{"formula": "tetragonal YTaO4", "sg": "P-4m2", "experiment": "YTaO4 (C2/c): optical gap 5.0 eV (single crystal, absorption edge from Tauc plots of polarized transmittance)", "xc": "GGA-PBEsol", "calculated Eg^dir [eV]": 2.790}